DFT results

With PBE, we obtain for AlB2-type hafnium diboride a density of states within about 0.2 eV of the Fermi energy of 0.101 states/eV per atom.

Calculations on Li5NCl2 (R-3m) (+1.5% uniaxial strain along [1-100]) with r²SCAN yield a mean transverse normal strain of -0.303 %.

Calculations on R-phase bismuth ferrite ((0001) biaxial strain, ε = +0.5%) with PBE yield a lattice parameter a of 5.647 Å, a unit-cell parameter c of 13.96 Å, a mass density of 8.083 g/cm^3, an avg. NN distance r_NN of 2.027 Å, a minimum first-shell coordination distance d_min of O of 1.958 Å and a maximum first-shell bond length around oxygen of 2.502 Å. In experiments on unstrained BiFeO3 (R3c), the density is 8.38 g/cm³ (bulk). In experiments on unstrained BiFeO3 (R3c), a = 5.564, c = 13.835 Å (296 K, diffraction).

With PET-OMAD-S (machine-learned potential), we obtain for TlI (Fm-3m) (remark: doubtful: it includes the strain energy of another functional's geometry) a total-energy difference E − E_Cmcm of 3.40 meV atom⁻¹.